Computed values

Calculations on an O-for-N substitution (O_{N}) (site 1 of 4) in trigonal GaAl4BN6 [P3, #143] (1 in every 18 substituted) with GAM yield a theoretical largest spacing between adjacent energy levels near the Fermi level of 3.084 eV and a theoretical HOMO-LUMO gap of 0.153 eV.

Calculations on rhombohedral scandium zinc gallium oxide (ScZn3GaO6) [R3m, #160] with r²SCAN+rVV10 yield a theoretical largest spacing between adjacent energy levels near the Fermi level of 2.120 eV and a theoretical HOMO-LUMO gap of 2.120 eV.

With B3PW91, we obtain for an As-for-N substitution (As_{N}) (next to 5 In and 1 Sc) in orthorhombic scandium indium nitride (ScInN2) [Pmma, #51] (1 in every 16 substituted) a theoretical largest spacing between adjacent energy levels near the Fermi level of 1.555 eV and a theoretical HOMO-LUMO gap of 1.555 eV.

Calculations on monoclinic BaCO3 with DSH yield a theoretical largest spacing between adjacent energy levels near the Fermi level of 8.954 eV and a theoretical HOMO-LUMO gap of 8.954 eV.

With DFT (PBEsol), we obtain for a Ge-for-Zn substitution (Ge_{Zn}) in orthorhombic Cu2ZnSiSe4 (1 in every 4 substituted) a theoretical largest spacing between adjacent energy levels near the Fermi level of 0.696 eV and a theoretical HOMO-LUMO gap of 0.696 eV. Measurements on Cu2ZnSiSe4 (Pmn21) find a band gap of 2.35 eV (roughly, a direct gap, at room temperature, by electrolyte electroreflectance, on a single crystal).

With DFT (PBEsol), we obtain for a Ge-for-Cd substitution (Ge_{Cd}) in cadmoselite (CdSe) (1 in every 18 substituted) a theoretical largest spacing between adjacent energy levels near the Fermi level of 0.422 eV and a theoretical HOMO-LUMO gap of 0.422 eV. In experiments on undoped CdSe (hexagonal, P63mc), the band gap is 1.74 eV.

With DFT (r2SCAN), we obtain for orthorhombic barium oxide (BaO3) [Aea2, #41] a theoretical largest spacing between adjacent energy levels near the Fermi level of 2.990 eV and a theoretical HOMO-LUMO gap of 2.990 eV.

With DFT (PBEsol), we obtain for H substituting for O (site 3 of 4) in CaGa4O7 [C2/c] (1 in 14) a theoretical largest spacing between adjacent energy levels near the Fermi level of 2.891 eV and a theoretical HOMO-LUMO gap of 0.000 eV.

With hybrid DFT (HSE06), we obtain for a Te-for-S substitution (Te_{S}) (site 3 of 4) in monoclinic KYGeS4 [P2_1, #4] (1 in every 16 substituted) a theoretical largest spacing between adjacent energy levels near the Fermi level of 3.068 eV and a theoretical HOMO-LUMO gap of 3.068 eV. As measured, undoped KYGeS4 (P21) has a band gap of 3.15 eV.

Calculations on cubic barium tin titanium oxide (Ba2SnTiO6) [Fm-3m, #225] with LAK yield a theoretical largest spacing between adjacent energy levels near the Fermi level of 3.524 eV and a theoretical HOMO-LUMO gap of 3.524 eV.

With HISS+SOC, we obtain for a neutral Si-on-Ge antisite defect (Si_{Ge}) in tetragonal Sn2GeSi [I-42d, #122] (calculated in a cell of 32 atoms) a theoretical largest spacing between adjacent energy levels near the Fermi level of 0.927 eV and a theoretical HOMO-LUMO gap of 0.927 eV.

Calculations on Cu2ZnSnS4 [I-42m] with PBEsol+U yield a theoretical largest spacing between adjacent energy levels near the Fermi level of 0.365 eV and a theoretical HOMO-LUMO gap of 0.365 eV.

Calculations on Sr3CaO4 [Pm-3m] with optB88-vdW yield a theoretical largest spacing between adjacent energy levels near the Fermi level of 3.399 eV and a theoretical HOMO-LUMO gap of 3.399 eV.

With optB88-vdW, we obtain for a Se-for-As substitution (Se_{As}) in monoclinic AlB3P3As [Pm, #6] (1 in every 8 substituted) a theoretical largest spacing between adjacent energy levels near the Fermi level of 0.413 eV and a theoretical HOMO-LUMO gap of 0.000 eV.

With PBEsol+D3(BJ), we obtain for a Pb-for-Mg substitution (Pb_{Mg}) (site 1 of 2) in clinopyroxene MgGeO3 [C2/c, #15] (Pb doping level: 25%) a theoretical largest spacing between adjacent energy levels near the Fermi level of 2.428 eV and a theoretical HOMO-LUMO gap of 2.428 eV. In experiments on undoped MgGeO3 (Pbca), the optical gap is 5.68 eV (polycrystal, 295 K, diffuse reflectance).

Calculations on BeSe [P-3m1] with HSE06+D3(BJ) yield a theoretical largest spacing between adjacent energy levels near the Fermi level of 3.796 eV and a theoretical HOMO-LUMO gap of 3.796 eV. In the lab, BeSe (adamantine, F-43m) shows a band gap of 4.3 eV (300 K).